Computed values

In experiments on ZnS (F-43m), a = 5.41 Å (quoted from Landolt-Börnstein) and the density is 4.08 g/cm³ (cubic).
Task: estimate the PBEsol result for zinc-blende ZnS.
Answer: a-axis lattice constant 5.358 Å, theoretical density 4.208 g/cm3, avg. NN distance r_NN 2.320 Å and mean nearest-neighbour (NN) distance of sulfur for a coordination number of 4 2.320 Å

Q: What does r2SCAN give for CuGe4 (space group #152)?
A: The formation enthalpy is 0.3 eV/atom.